We ran LDA on Zr3Co2Cu3 in #189 (-0.75% uniaxial strain along [0001]) and found that its average DOS within approximately ±0.2 eV of the Fermi level is 0.896 states/eV per atom.

When TaPd5Si in #123 is calculated with LDA (VWN), the average DOS within approximately ±0.2 eV of the Fermi level is 0.741 states/eV per atom.

We ran r2SCAN-L on Nd2CuO4 in #139 (at 3 GPa) and found that its average DOS within approximately ±0.2 eV of the Fermi level is 1.222 states/eV per atom, its degree of spin polarisation around EF is 93.43 % and its maximum local spin moment is 2.726 μB. Experiment gives Nd2CuO4 (I4/mmm) at ambient pressure an ordered moment of 1.3 μB (for Nd, 0.4 K, neutron diffraction).

When YPd2Sn2 in #139 is calculated with AM05, the average DOS within approximately ±0.2 eV of the Fermi level is 0.532 states/eV per atom.

We ran vdW-DF2 on VTa8 in I4/mmm (on the lattice of VMo8) and found that its average DOS within approximately ±0.2 eV of the Fermi level is 1.328 states/eV per atom.

When MnFe3PtPd in #25 is calculated with PBEsol (remark: doubtful), the average DOS within approximately ±0.2 eV of the Fermi level is 0.868 states/eV per atom, the degree of spin polarisation around EF is -20.16 %, the maximum local spin moment is 2.758 μB, the magnetocrystalline anisotropy per atom (positive favours an easy axis over an easy plane) is -0.065 meV per atom, the MAE per unit volume (positive for easy-axis anisotropy) is -0.837 MJ/m³ and the orbital contribution to the magnetic moment of the most magnetic element is 0.064 μB.

We ran HSE06 on CdMoN2 in #186 (-0.5% uniaxial strain along [0001]) and found that its average DOS within approximately ±0.2 eV of the Fermi level is 0.089 states/eV per atom.

When Zr2Mo3Ni in R-3m is calculated with PBEsol, the average DOS within approximately ±0.2 eV of the Fermi level is 1.079 states/eV per atom.

When PdPt4 in #12 is calculated with BEEF-vdW, the average DOS within approximately ±0.2 eV of the Fermi level is 1.862 states/eV per atom.

When Cr2Ni2C in #166 is calculated with PBEsol, the average DOS within approximately ±0.2 eV of the Fermi level is 1.335 states/eV per atom.

We ran PBEsol on Y3PdIn5 in #189 (-0.75% uniaxial strain along [1-100]) and found that its average DOS within approximately ±0.2 eV of the Fermi level is 0.307 states/eV per atom, its energy difference ΔE with respect to the unstrained lattice is 0.399 meV per atom and its σ (uniaxial, tension positive) is -0.801 GPa.

We ran MS-PBEl on Au5Ag4Sn in #156 and found that its average DOS within approximately ±0.2 eV of the Fermi level is 0.281 states/eV per atom.